Computed values

InCuSSe (space group R3m) (+1% axial strain in the [11-20] direction) was studied in HSE06 hybrid DFT (remark: doubtful: the step to a band edge, which was taken from another method's bands, may not hold here), where its theoretical E_g^dir equals 0.261 eV. Experimentally, unstrained InCuSSe (I-42d) has a band gap of 1.25 eV (powder, diffuse reflectance).
zinc-blende Si0.5Ge0.5 was studied in HSE06 hybrid DFT, where its theoretical E_g^dir equals 2.840 eV.
HfTa2C3 (space group Cmcm) was studied in DFT-LDA, where its electronic density of states near the Fermi level (within about 0.4 eV) equals 0.284 states/eV per atom.
C40 VSi2 (+1% equibiaxial strain in (0001)) was studied in PET-OMAD-S (machine-learned potential), where its volume per atom equals 12.6 Å^3/atom. In the lab, unstrained VSi2 (P6422) shows a volume of 12.82 Å³/atom (diffraction).